hexagonal Ti₃Cu₂In₃ (space group P-62m, no. 189), biaxial ε_∥ = +1.6%, (0001) plane
functional: GGA-PBEsol
density of states N(E) averaged over approximately E_F ± 0.2 eV: 0.852 states/eV per atom
maximum site-projected spin moment: 0.000 μ_B
E_strain: 4.067 meV/atom
average of the two in-plane principal stresses (tension taken as positive): 2.590 GPa

double perovskite Cs₂KAgF₆
functional: MS-B86bl
remark: doubtful: the average over energy may be far from the value at the Fermi level itself, and can even change the other way
density of states N(E) averaged over approximately E_F ± 0.2 eV: 1.078 states/eV per atom

Cu2Sb-type manganese aluminum germanide (space group P4/nmm, no. 129)
functional: TASK
density of states N(E) averaged over approximately E_F ± 0.2 eV: 0.412 states/eV per atom
spin polarization near the Fermi level: -28.31 %
maximum site-projected spin moment: 3.152 μ_B
experimental value: ordered moment = 1.4 μB (powder, for Mn, neutron diffraction)

2H-tantalum disulfide
functional: TM
density of states N(E) averaged over approximately E_F ± 0.2 eV: 0.774 states/eV per atom

monoclinic NbWGe₂Si₂ (space group C2/m, no. 12), biaxial ε_∥ = +1.6%, (001) plane
functional: DFT-LDA
density of states N(E) averaged over approximately E_F ± 0.2 eV: 0.260 states/eV per atom
E_strain: 9.129 meV/atom
average of the two in-plane principal stresses (tension taken as positive): 6.276 GPa

Ti3Cr2C2N3 (space group I4mm), on the lattice of Zr3Cr2C2N3
functional: GGA-PBEsol
density of states N(E) averaged over approximately E_F ± 0.2 eV: 0.393 states/eV per atom
spin polarization near the Fermi level: 32.81 %
maximum site-projected spin moment: 2.800 μ_B

cubic CaPd₅ (space group F-43m, no. 216), at the lattice parameters of SrPd₅
functional: PBEsol+U+SOC
density of states N(E) averaged over approximately E_F ± 0.2 eV: 0.750 states/eV per atom

tetragonal germanium carbide (space group P-4m2, no. 115)
functional: SCAN+rVV10
density of states N(E) averaged over approximately E_F ± 0.2 eV: 0.227 states/eV per atom

CuBi (space group Pmma)
functional: DFT-LDA
density of states N(E) averaged over approximately E_F ± 0.2 eV: 0.350 states/eV per atom

monoclinic Ta₅Ru (space group C2/m, no. 12), biaxial ε_∥ = -0.5%, (001) plane
functional: BEEF-vdW
density of states N(E) averaged over approximately E_F ± 0.2 eV: 0.716 states/eV per atom

monoclinic Cu₄HgSn (space group C2/m, no. 12)
functional: BEEF-vdW
density of states N(E) averaged over approximately E_F ± 0.2 eV: 0.261 states/eV per atom

tetragonal LaFeIrGa₂ (space group I-4m2, no. 119)
functional: GGA-PBEsol
density of states N(E) averaged over approximately E_F ± 0.2 eV: 1.016 states/eV per atom
spin polarization near the Fermi level: -43.70 %
maximum site-projected spin moment: 2.084 μ_B

monoclinic VPtS₃Se (space group Pm, no. 6)
functional: vdW-DF-cx
density of states N(E) averaged over approximately E_F ± 0.2 eV: 0.287 states/eV per atom
spin polarization near the Fermi level: 69.66 %
maximum site-projected spin moment: 1.124 μ_B

CaPdCuGa2 (space group I-4m2), at 10 GPa
functional: GGA-PBEsol
density of states N(E) averaged over approximately E_F ± 0.2 eV: 0.478 states/eV per atom

cubic Nb₇Co (space group Im-3m, no. 229)
functional: r²SCAN
density of states N(E) averaged over approximately E_F ± 0.2 eV: 1.005 states/eV per atom
spin polarization near the Fermi level: 5.02 %
maximum site-projected spin moment: 1.493 μ_B

rhombohedral Ni₂Cu₄Al (space group R3m, no. 160), biaxially strained by -2.4% in the (0001) plane, cell otherwise fixed
functional: GGA-PBEsol
density of states N(E) averaged over approximately E_F ± 0.2 eV: 0.603 states/eV per atom
average of the two in-plane principal stresses (tension taken as positive): -10.97 GPa

TiMnCoGa (space group F-43m), -2.4% biaxial strain in the (001) plane
functional: r²SCAN
remark: doubtful
density of states N(E) averaged over approximately E_F ± 0.2 eV: 0.847 states/eV per atom
Fermi velocity averaged over the Fermi surface: 2.156 10⁵ m/s
spin polarization near the Fermi level: -36.16 %
maximum site-projected spin moment: 3.413 μ_B
E_strain: 3.860 meV/atom
average of the two in-plane principal stresses (tension taken as positive): -1.645 GPa

hexagonal TiZnAl (space group P6₃/mmc, no. 194), -2% uniaxial strain parallel to [1-100]
functional: HSE
remark: doubtful
density of states N(E) averaged over approximately E_F ± 0.2 eV: 0.218 states/eV per atom

rhombohedral Ag₄Sn (space group R-3m, no. 166)
functional: BEEF-vdW
density of states N(E) averaged over approximately E_F ± 0.2 eV: 0.286 states/eV per atom

tetragonal HfIr₅Al₄ (space group P4/mmm, no. 123), +1.5% uniaxial strain parallel to [001]
functional: DFT-LDA
density of states N(E) averaged over approximately E_F ± 0.2 eV: 0.227 states/eV per atom

hexagonal FePtSi (space group P6₃/mmc, no. 194)
functional: HSE
density of states N(E) averaged over approximately E_F ± 0.2 eV: 0.347 states/eV per atom
spin polarization near the Fermi level: -33.96 %
maximum site-projected spin moment: 3.385 μ_B

tetragonal Ti₂Cr₂N₃ (space group I4/mmm, no. 139)
functional: GGA-PBEsol
density of states N(E) averaged over approximately E_F ± 0.2 eV: 0.575 states/eV per atom

trigonal CoNiCl₆ (space group P-31m, no. 162)
functional: rev-vdW-DF2
density of states N(E) averaged over approximately E_F ± 0.2 eV: 0.490 states/eV per atom
spin polarization near the Fermi level: 98.67 %
maximum site-projected spin moment: 0.733 μ_B

tetragonal CoZn₆Pd (space group P4/mmm, no. 123), at 15 GPa
functional: DFT-LDA
density of states N(E) averaged over approximately E_F ± 0.2 eV: 0.466 states/eV per atom

orthorhombic Fe₄Co₂PdNi₃ (space group Amm2, no. 38)
functional: GGA-PBEsol
density of states N(E) averaged over approximately E_F ± 0.2 eV: 0.757 states/eV per atom
spin polarization near the Fermi level: -51.48 %
maximum site-projected spin moment: 2.738 μ_B

tetragonal La₃Au₂ (space group I4/mmm, no. 139)
functional: HSE
density of states N(E) averaged over approximately E_F ± 0.2 eV: 0.817 states/eV per atom

Ti4Si2SnPb (space group P2/m)
functional: GGA-PBEsol
density of states N(E) averaged over approximately E_F ± 0.2 eV: 0.579 states/eV per atom
arithmetic mean of the Voigt and Reuss shear moduli: 35.36 GPa
VRH-averaged elastic modulus E: 94.85 GPa
ν (Hill average): 0.341
polycrystalline P-wave velocity: 4.779 km/s
polycrystalline transverse sound velocity: 2.345 km/s

monoclinic HfV₂Te₄ (space group C2/m, no. 12)
functional: r²SCAN
remark: not the ground state
density of states N(E) averaged over approximately E_F ± 0.2 eV: 0.424 states/eV per atom
spin polarization near the Fermi level: 18.73 %
maximum site-projected spin moment: 2.347 μ_B

ScCu2Al3 (space group P6/mmm), on the lattice of YCu2Al3
functional: rMS-RPBEl
density of states N(E) averaged over approximately E_F ± 0.2 eV: 0.297 states/eV per atom

monoclinic platinum silicide (space group C2/m, no. 12)
functional: N12
density of states N(E) averaged over approximately E_F ± 0.2 eV: 0.254 states/eV per atom

rhombohedral Ag₂F₃ (space group R-3c, no. 167), initially R-3c
functional: GGA-PBEsol
density of states N(E) averaged over approximately E_F ± 0.2 eV: 0.467 states/eV per atom

tetragonal VNi₅Cu₂ (space group I4/mmm, no. 139), biaxial ε_∥ = -1.2%, (001) plane
functional: GGA-PBEsol
density of states N(E) averaged over approximately E_F ± 0.2 eV: 0.745 states/eV per atom
E_strain: 2.395 meV/atom
average of the two in-plane principal stresses (tension taken as positive): -2.917 GPa